DFT results

| compound | symmetry | system | functional | volume [Å³/atom] | measured |
|---|---|---|---|---|---|
| AgAlCCl₄O | P1̄ | - | HSE06+D3(BJ) | 24 | - |
| Ir₂Nb₃Zr₃ | Pmm2 | - | r²SCAN | 18 | - |
| LaPtYZn | Amm2 | - | optPBE-vdW | 25 | - |
| Ca2MgSe3 | Immm | - | r²SCAN+D3(BJ)-ATM | 24 | - |
| wurtzite SeZn | - | - | Stillinger-Weber (force field) | 23 | volume 22.39 Å³/atom (diffraction) |
| Pt₂S₂Se₄Ti | P3m1 | 4 GPa | r²SCAN+D3(BJ) | 19 | - |
| NTa | P6̄2m | 6 GPa | vdW-DF3-opt2 | 11 | NTa (P-62m) at ambient pressure: volume 11.34 Å³/atom (diffraction) |
| Ca2AgGa | Fm-3m | - | HSE12s | 26 | - |
| BaCa₂CuLa | P4/mmm | - | r²SCAN | 40 | - |
| CaK₂O₄Pb | P2/m | - | PBEsol | 16 | - |
| BiSSbSeTe | Cm | under biaxial strain of -1% in the (100) plane | r²SCAN+D3(BJ) | 29 | - |
| Ti2CuZn | I4/mmm | - | r²SCAN | 15 | - |